DFT results

- IrZnGa2 (No. 102), temperature: 600, bands: hse06, carriers: holes, doping: 19: r²SCAN's bands fitted to HSE06's (with spin-orbit coupling) energy gap Eg of the band structure used, at the HSE06+SOC level 0.52 eV
- CdGa2SnP4 (No. 7): HSE06+D3 magnetic moment per atom 0.00 μB per atom
- HfTaCP (R3m): r2SCAN ΔE vs. competing phases -10 meV atom⁻¹
- HfO2 (hafnium oxide) (No. 31): r2SCAN ΔHf -3.76 eV atom⁻¹; vs lab value: HfO2 (phase not stated): formation enthalpy -271.5 kcal/mol (298 K)
- Ag2HgGeTe4 (No. 82): Meep, on r²SCAN+rVV10 with the gap of HSE06 wire-grid extinction ratio (ER) at λ = 365 nm 18.4 dB, WGP transmittance at 365 nm 70 %
- Rb3TlNd4Te8 (No. 166), temperature: 300: r²SCAN+rVV10 lattice thermal conductivity along the most conductive direction at room temperature (BTE, r2SCAN) 1.09 W/mK, average lattice thermal conductivity κL at room temperature without isotope scattering (Boltzmann transport equation, r2SCAN) 1.04 W/mK, relative weight of four-phonon processes in the scattering of heat-conducting phonons at room temperature from r2SCAN with van der Waals interactions 18 %, r2SCAN BTE mean free path Λ50 at 50% thermal conductivity accumulation at room temperature 5.2 nm, phononic thermal conductivity κph parallel to the crystallographic a axis at room temperature from the BTE at the r2SCAN level 1.09 W/mK, κL along b at room temperature (r2SCAN, phonon BTE) 1.09 W/mK
- MoZn2Al (No. 139): PBEsol ΔHf -0.05 eV atom⁻¹
- Li2Ga2Nb2O9 (P-3c1), (0001) surface: r2SCAN valence band maximum below the vacuum level 7.11 eV
- WMo2O6 (No. 136): r²SCAN+U ΔHf -2.10 eV atom⁻¹
- Li2ZnI4 (lithium zinc iodide) (No. 227): r²SCAN+rVV10 shear modulus μ 12 GPa, E 32 GPa
- Cu9Sc5Se12 (Cm), temperature: 300: r²SCAN+rVV10 κL along c at room temperature (r2SCAN-BTE) 0.89 W/mK
- Ni2Be3Si(11-20) slab (No. 160), non-spin-polarized: r2SCAN work function 4.46 eV
- K4BeP2 (No. 166): r2SCAN V/N 32.1 Å3/atom; vs lab value: volume 32.36 Å³/atom (diffraction)
- CsIn3F6 (Fm-3m): r²SCAN+rVV10 majority-minus-minority spin polarisation of the current 0.00 %, RMS Fermi velocity vF,rms 3.89 10⁵ m/s, ħω_p (minimum over directions) 1.08 eV, resistivity–MFP product 172.5 10⁻¹⁶ Ω m², product of bulk resistivity and mean free path along the most favourable axis 172.5 10⁻¹⁶ Ω m², worst-axis ρλ product 172.5 10⁻¹⁶ Ω m²
- Cr3Rh2O12 (No. 60): r²SCAN+U calculated bandgap 1.05 eV
- AgCuWTe4 (No. 23): r2SCAN bulk elastic modulus 17 GPa